With r2SCAN, we obtain for Cu3Au2 [P4/m] an elastic shear modulus of 35 GPa and a Young's modulus of 98 GPa. Calculations on W3Ta4Ti [Pmmm, No. 47] with r2SCAN yield an E_surf for the lowest-energy termination of the most easily formed face of 2.26 J m-2 and a work function of the most stable termination of the lowest-energy surface of 4.46 eV. With r2SCAN, we obtain for Fe15CrP64 [C2, No. 5] a calculated band gap of 0.2 eV. Calculations on GaZr4N2 [Cmcm, No. 63] with r2SCAN yield an elastic shear modulus of 100 GPa and a Young's modulus of 252 GPa. With r2SCAN+rVV10, we obtain for yttrium aluminum monoclinic [P2_1/c, No. 14] a volume of 13 Å3/atom. When Y4Al2O9 (P21/c) is measured, the volume is 13.60 Å³/atom (293 K, diffraction). Calculations on Zn at the Ge position (Zn_Ge) in chalcopyrite magnesium germanium diarsenide with r2SCAN, against HSE06's band edges yield a deepest defect level measured from the nearest band edge of 0.54 eV. With the study of doping limits (r2SCAN, against HSE06's band edges), we obtain for TlZnF3 [Pm-3m] an E_CBM − E_pin for n-type doping of 1.49 eV. Calculations on AsTeSe [C2/m] with HSE06 yield a calculated band gap of 0.7 eV. With r2SCAN+rVV10, we obtain for CuTh2 [I4/mcm, No. 140] a bulk modulus B_0 of 79 GPa. Calculations on RuTi7S24 [Cm, No. 8] with r2SCAN+rVV10 yield a total magnetic moment per atom of 0.0 μB per atom. With r2SCAN, we obtain for an interstitial Mg atom (Mg_i) in Al6Pt4Sm [P-6m2, No. 187] (remark: with one Al atom pushed out of its site) a single-Mg insertion potential of -1.37 V and a volume occupied by a single inserted Mg atom of 26.5 Å³. With r2SCAN, we obtain for Nb15Ba2O32(01-12) surface [R-3, No. 148] (remark: perhaps lowered by a distortion) a γ_surf of 1.1 J m-2. With G0W0 from r2SCAN, we obtain for Bi2TeO6 [Cmce, No. 64] a calculated difference between the direct and fundamental G0W0 band gaps without excitonic effects of 0.03 eV. Calculations on MgBa2Li3Sb4(102) surface [P-4m2, No. 115] with r2SCAN yield a γ_surf of 0.6 J m-2. Calculations on AuRhTa6 [Pm-3, No. 200] with r2SCAN yield a total magnetic moment per atom of 0.0 μB per atom. Calculations on Bi8Sb7AsO32 [P-1] with r2SCAN yield a ΔH_f of -1.5 eV/atom. With r2SCAN+rVV10, we obtain for AuY(101) surface [Cmcm, No. 63] a γ_surf of 1.3 J m-2. With r2SCAN, we obtain for CdAuSr [Pnma, No. 62] an elastic shear modulus of 19 GPa and a Young's modulus of 51 GPa. Calculations on the (001) surface of V10Ge3Si3 [Fmm2] with r2SCAN yield a r2SCAN molecular adsorption energy of H2 of -0.48 eV. Calculations on ReTi16Pb15O48 [Cm, No. 8] with r2SCAN yield a ΔH_f of -2.5 eV/atom. With r2SCAN, we obtain for ordered Cu2Hg0.6Cd0.4SnS4(116) surface [C2, No. 5] a γ_surf of 0.5 J m-2. Calculations on Cu2Y3CsTe6 [C2/m, No. 12] with HSE06 yield a ΔH_f of -1.3 eV/atom. With RPA, on RPBE's structures, we obtain for Ni3Zr2Si(0001) surface [P6_3/mmc, No. 194] (sites: 1) a RPA adsorption energy of H of -0.57 eV. With r2SCAN, we obtain for GaZr3C [Pm-3m, No. 221] a calculated band gap of 0.0 eV.